First-principles data

With PET-OMAD-S (machine-learned potential), we obtain for orthorhombic CdHgZn3Se5 (Imm2) a shear modulus (Hill average) of 21.46 GPa, a Young's modulus (Hill average) of 57.19 GPa, a Poisson's ratio (Hill average) of 0.333, a longitudinal speed of sound in a polycrystal of 3.748 km/s, a transverse speed of sound in a polycrystal of 1.877 km/s and an elastic Debye temperature of 215.4 K. Calculations on RaTiO3 (Pm-3m) with PET-MAD-S 1.6 (machine-learned potential) yield a bulk modulus of 150 GPa. With PET-OMat-S (machine-learned potential), we obtain for cubic NbCd3 (Pm-3m) a lowest optical phonon at the zone centre (negative if imaginary) of 96.83 cm⁻¹. With TPSSh, we obtain for S (Cmcm) a calculated smallest direct gap of 2.017 eV. As measured, Cs2Ag2TiS4 (P42/mcm) has a band gap of 2.44 eV (optical absorption). Calculations on orthorhombic Cs2Ag2TiS4 (C222) with vdW-DF3-opt1 yield a calculated band gap of 1.60 eV. With GGA-PBEsol, we obtain for rhombohedral FrKI2 (R-3m) a volume of 50.4 Å³ per atom. Calculations on monoclinic RbNa2Sc3Te6 (Cm) with PET-OMAD-S (machine-learned potential) yield a shear modulus (Hill average) of 16.48 GPa, a Young's modulus (Hill average) of 42.22 GPa, a Poisson's ratio (Hill average) of 0.281, a longitudinal speed of sound in a polycrystal of 3.381 km/s, a transverse speed of sound in a polycrystal of 1.866 km/s and an elastic Debye temperature of 198.9 K. Calculations on rhombohedral HgCd4STe4 (R3m) with Stillinger-Weber (force field) yield a volume of 31.9 Å³ per atom.